First-principles data

Ga₃PAs₂ (space group Cc, No. 9) by revPBE -> atomic volume 23.5 Å³ per atom
Ag₂Ge₂O₃ (space group R3̄m, No. 166), P = 1.5 GPa by PET-OMAD-S (machine-learned potential) -> atomic volume 13.9 Å³ per atom
ordered AlP₀.₅Sb₀.₅ (space group R3m, No. 160), biaxially strained by +0.8% in the (0001) plane by DFT-PBEsol -> atomic volume 24.9 Å³ per atom
Y2Ni12As7 (space group P-6) by PET-OMat-S (machine-learned potential) -> atomic volume 13.8 Å³ per atom
γ''-iron mononitride by WC -> atomic volume 9.1 Å³ per atom; vs lab value: volume = 9.99 Å³/atom (diffraction)
Sc₂InAl₂N₅ (space group Immm, No. 71), P = 1.5 GPa by SevenNet-l3i5 (machine-learned potential) -> atomic volume 10.8 Å³ per atom
ordered HgSe₀.₅Te₀.₅ (space group P3m1, No. 156) by Stillinger-Weber (force field) -> atomic volume 30.8 Å³ per atom
Ba2OS (space group P3m1) by DFT-PBE -> atomic volume 35.0 Å³ per atom
Li₂GeMoO₆ (space group R3̄, No. 148), P = 4 GPa by DFT-PBEsol -> atomic volume 9.3 Å³ per atom
Ta2N2PF (space group Pc) by rev-vdW-DF2 -> atomic volume 13.4 Å³ per atom
Ni₃In₅Sn₃Sb (space group Amm2, No. 38) by DFT (LDA) -> atomic volume 21.3 Å³ per atom
14H-SiC (space group P3m1), +1.5% biaxial strain in the (10-10) plane by PET-OMat-S (machine-learned potential) -> atomic volume 10.8 Å³ per atom; vs lab value: unstrained SiC (P3m1): volume = 10.35 Å³/atom (diffraction)
Ir2NiSi6 (space group Immm) by DFT (LDA) -> atomic volume 14.3 Å³ per atom
Ga₅Al₃As₄Sb₄ (space group Cm, No. 8), under uniaxial strain of -1% in the [100] direction by DFT (LDA) -> atomic volume 24.9 Å³ per atom
rock-salt YN (space group Fm-3m) by DFT-PBE -> atomic volume 14.7 Å³ per atom; vs lab value: volume = 14.50 Å³/atom (diffraction)
Ge₂In₂STe₄ (space group Cm, No. 8) by SevenNet-l3i5 (machine-learned potential) -> atomic volume 30.3 Å³ per atom
ordered Sn₀.₅Ge₀.₂₅Si₀.₂₅ (space group P4̄m2, No. 115), P = 1.5 GPa by DFT (LDA) -> atomic volume 25.9 Å³ per atom
Ti₂NbTa₂C₅ (space group R3m, No. 160), biaxially strained by -0.5% in the (0001) plane by DFT-PBE -> atomic volume 10.8 Å³ per atom
NiCu₂Zn (space group P4/mmm, No. 123), under uniaxial strain of +0.8% in the [110] direction by CHGNet 0.3.0 (machine-learned potential) -> atomic volume 12.0 Å³ per atom; vs lab value: unstrained NiCu2Zn (P4/mmm): volume = 12.01 Å³/atom (diffraction)
In₂GaPSb₂ (space group C2/m, No. 12) by PET-MAD-S 1.6 (machine-learned potential) -> atomic volume 26.0 Å³ per atom
AgPd (space group P3m1), +2.4% biaxial strain in the (11-20) plane by EAM (force field) -> atomic volume 16.3 Å³ per atom
CoNi3Si4 (space group Pm), +2% biaxial strain in the (100) plane by DFT-PBEsol -> atomic volume 11.9 Å³ per atom
Ba2CuNi2O5 (space group Cmmm) by PBE+U -> atomic volume 15.5 Å³ per atom
CrB-type ScSi (space group Cmcm) by SevenNet-0 (machine-learned potential) -> atomic volume 18.1 Å³ per atom